DFT results

## chalcopyrite ZnSnAs2, at a pressure of 1.5 GPa
PBEsol results
volume: 24.4 Å³ per atom
experimental value: ZnSnAs2 (I-42d) at ambient pressure: volume = 25.04 Å³/atom (diffraction)

## Sc4HfZrO10 (Amm2)
PBEsol results
longest distance from Sc to its first shell of neighbours: 2.284 Å

## Ta2GaAl (Pmmm)
LDA results
remark: doubtful: it includes the strain energy of another functional's geometry
formation energy: -0.19 eV per atom

## MgZnSSe (P3m1), at a pressure of 3 GPa
r2SCAN results
hole mass (harmonic mean over directions): 0.454 m_e

## GdCrGe3 (P63/mmc)
PET-OMat-S (machine-learned potential) results
elastic constant C44: 40.05 GPa
Poisson's ratio (Hill average): 0.304
longitudinal speed of sound in a polycrystal: 4.544 km/s
transverse speed of sound in a polycrystal: 2.411 km/s
elastic Debye temperature: 303.3 K

## In3B5Sb8 (P3m1)
PBE+D3(BJ) results
volume: 21.2 Å³ per atom

## BaSrRu2O6 (Amm2)
r2SCAN results
remark: doubtful: it includes the strain energy of another functional's geometry
formation energy: -1.93 eV per atom

## Sr5Cr2C6 (R-3m)
PBE results
magnetic moment: 0.40 μB per atom

## Sc2Ge2Se2S3 (P3m1), biaxial ε∥ = +1%, (0001) plane
rVV10 results
volume: 22.9 Å³ per atom

## HfTiO4 (P21), +3% uniaxial strain along [001], other dimensions held
PET-OMat-S (machine-learned potential) results
energy relative to the unstrained cell: 8.757 meV/atom
uniaxial stress, positive in tension: 8.116 GPa

## ZnGeN2 (Ima2), at a pressure of 15 GPa
PBEsol results
volume: 10.9 Å³ per atom
experimental value: ZnGeN2 (Pna21) at ambient pressure: volume = 11.40 Å³/atom (diffraction)

## Pd6Ge2Si (P-6), under +2.25% shear between [0001] and [11-20]
PBE results
mean distance to the nearest neighbour: 2.496 Å
shortest distance from Pd to its first shell of neighbours: 2.445 Å
longest distance from Pd to its first shell of neighbours: 3.253 Å

## MgSiAs2 (Pna21)
SevenNet-l3i5 (machine-learned potential) results
lowest optical phonon at the zone centre (negative if imaginary): 55.23 cm⁻¹

## Tl3AsSe3 (R3m), at a pressure of 2 GPa
r2SCAN results
lattice constant a: 9.790 Å
lattice constant c: 7.043 Å
density: 7.882 g/cm³
mean distance to the nearest neighbour: 2.708 Å
shortest distance from Tl to its first shell of neighbours: 3.131 Å
change in volume: -7.611 %
experimental value: Tl3AsSe3 (R3m) at ambient pressure: a = 9.87, c = 7.094 Å (diffraction), density = 7.7 g/cm³

## ilmenite-type ZnSnO3
r2SCAN results
computed band gap: 2.10 eV
experimental value: optical gap = 3.7 eV (at an unstated temperature, by optical absorption)

## Ag2ClBr (P4/mmm)
PET-MAD-S 1.6 (machine-learned potential) results
formation energy: -0.44 eV per atom